Simulation summary

compound  symmetry  system  experimental value  method  remark  result
MnNi3F8  P2/m  -1.6% biaxial strain in the (001) plane  -  PBEsol  -  longest F–X distance (X = first-shell neighbor) 2.063 Å; strain component in the direction normal to (001) 2.299 %
half-Heusler YNiBi  F-43m  +1.5% biaxial strain in the (001) plane  -  PBEsol  without LO-TO splitting  top zone-centre optical mode 182 cm⁻¹
ErCo4Si  P-6m2, hexagonal  -  -  PBE  -  density of states N(E) averaged over approximately E_F ± 0.2 eV 1.754 states/eV per atom; spin polarization around the Fermi energy -75.51 %; largest atomic spin magnetic moment 2.495 μ_B
SiGe  Ama2  -  Si0.5Ge0.5 (diamond-type random alloy, Fd-3m): highest zone-centre phonon = 490 cm⁻¹ (film, 300 K, Raman scattering)  r2SCAN  without LO-TO splitting  top zone-centre optical mode 477 cm⁻¹
InAlSb2  R3m  -2% uniaxial strain along [0001]  -  PBE  -  mean ε_trans 0.450 %
TlInNP  R3m, rhombohedral  -  -  PBEsol  -  D(E_F) 0.194 states/eV per atom
Gd2SeTe  R-3m, rhombohedral  -  -  SevenNet-l3i5 (machine-learned potential)  -  ΔE_f -1.6 eV atom⁻¹
SnSi3O8  C2, monoclinic  -  -  LDA  -  theoretical bandgap 3.3 eV
WFe2Al  I4/mmm  -  -  HSE06  -  largest atomic spin magnetic moment 2.426 μ_B
B2 CuZr  -  -  -  PET-MAD-S 1.6 (machine-learned potential)  -  volume per atom 17 A^3/atom
PtNi3SiGe3  Pm, monoclinic  under biaxial strain of -3.6% in the (001) plane  -  PBEsol  -  volume per atom 13 A^3/atom
Al5P4Sb  I-4, tetragonal  -  -  PBEsol  without LO-TO splitting  top zone-centre optical mode 425 cm⁻¹
SnFeGe  Ima2, orthorhombic  alternating spin-up and spin-down (110) planes  -  PBEsol  -  D_calc 8.510 g/cm^3; mean NN distance 2.595 Å
AlTaO4  Cmmm  +2% biaxial strain in the (100) plane  unstrained AlTaO4 (alumotantite, Pbcn): density = 7.47 g/cm³  PBE  -  unit cell dimension a 6.417 Å; lattice parameter b 6.721 Å; unit cell dimension c 3.064 Å; D_calc 6.833 g/cm^3; mean NN distance 1.985 Å; smallest first-neighbour distance of aluminum 1.959 Å
ZrS2  Fm-3m, cubic  -  -  GFN1-xTB (tight binding)  -  E − E(P42/nmc) 31.02 meV/atom
PbSnSSe  Pmm2, orthorhombic  -2.25% equibiaxial strain in (001), other strain components zero  -  PBE  -  min. optical phonon freq. at Γ (imag. as negative) 44.75 cm⁻¹
Ir2Cu3Al3  P-6m2, hexagonal  at a pressure of 6 GPa  -  PBE  -  volume change -3.551 %
SnSSe  C2/m, monoclinic  -2.25% strain along [010], no Poisson relaxation  -  PET-OMat-S+D3(BJ) (machine-learned potential)  -  E_strained − E_unstrained 4.421 meV/atom; tension-positive uniaxial stress -2.707 GPa
TaNb2AsP2  Cm, monoclinic  uniaxial strain ε = +1% along [100]  -  PBE  -  volume per atom 17 A^3/atom
Ga2NAs  R3m, rhombohedral  +1.5% strain along [1-100], no Poisson relaxation  -  PBE  -  theoretical bandgap 0.0 eV
K5Cl4I  P4/mmm, tetragonal  -  -  PET-MAD-S 1.6 (machine-learned potential)  -  ΔE_f -2.0 eV atom⁻¹
InS  -  freestanding sheet, in-plane strain: -1.5%, biaxial  -  PBE0@PBE  -  theoretical E_g^dir 3.858 eV
TaPtTe4  P2/m, monoclinic  -  -  rVV10  -  density of states N(E) averaged over approximately E_F ± 0.2 eV 0.664 states/eV per atom
Y3Si6N11  P4bm, tetragonal  -  -  r2SCAN  -  hole effective mass (harmonic mean over directions) 1.574 m_e